First-principles data

When a neutral aluminum monovacancy in Zr<sub>5</sub>AlSn<sub>2</sub> (C2/c) (supercell of 32 atoms) is calculated with r²SCAN, the density of states within about 0.4 eV of the Fermi energy is 0.987 states/eV per atom. We ran GGA-PBEsol on a (101)-cut slab of Ca<sub>2</sub>LaAu<sub>2</sub> (approximately 8 Å thick, indexed in the ordered unit cell, with Ba on the outermost Ca sites) and found that its average nearest-neighbor distance ⟨d<sub>NN</sub>⟩ is 2.949 Å, its thickness t measured between outermost atomic centres is 7.433 Å and its distance from a substituted site to the nearest host atom in the film is 3.269 Å. When Sb<sub>2</sub>S<sub>2</sub>Se (R-3m) is calculated with HSE06+D3(BJ), the calculated widest band gap in the vicinity of the Fermi level is 0.881 eV and the calculated electronic gap between occupied and empty levels is 0.881 eV. Experimentally, Sb2S2Se (alloy, Pnma) has a band gap of 1.42 eV (film, optical transmission). We ran r²SCAN+rVV10 on BaSc<sub>2</sub>O<sub>4</sub> (I4<sub>1</sub>/amd) and found that its calculated widest band gap in the vicinity of the Fermi level is 3.631 eV and its calculated electronic gap between occupied and empty levels is 3.631 eV.